compound & symmetry & case & experimental value & method & calculated minimum direct band gap [eV] \\
\hline
h-tungstia & P6/mmm, hexagonal & - & WO3 (P21/c): smallest direct gap = 3.5 eV (direct optical gap, photoelectrochemical) & PBE & 1.363 \\
Y3C2Br & P-3m1, trigonal & - & - & GW (G0W0@PBE) & 0.340 \\
AlAuHf & F-43m, cubic & - & - & HSE06 & 1.120 \\
AlInO3 & R3c, rhombohedral & (11-20) plane strained biaxially by +4.5% & - & HSE06 & 3.759 \\
SnHfO4 & Cmmm, orthorhombic & - & - & PBE & 2.152 \\
AlGa2Sb3 & P3m1, trigonal & - & - & HSEsol & 0.838 \\
baddeleyite-type NbNO & P21/c, monoclinic & (001) plane strained biaxially by +3% & NbNO (P21/c): band gap = 2.1 eV (film) & HSE06@PBE & 3.012 \\
Ga4Se3S & P3m1 & -1% uniaxial strain along [1-100] & - & PBEsol+D3(BJ) & 0.943 \\
CdGaInO4 & R3m, rhombohedral & - & - & WC & 0.606 \\
WPbLi2O6 & P4/m, tetragonal & - & - & HSE06 & 1.523 \\
BiSbSeTe2 & - & isolated sheet & - & HSE03 & 1.308 \\
PbSi2N4 & Cc, monoclinic & - & - & r2SCAN & 1.267 \\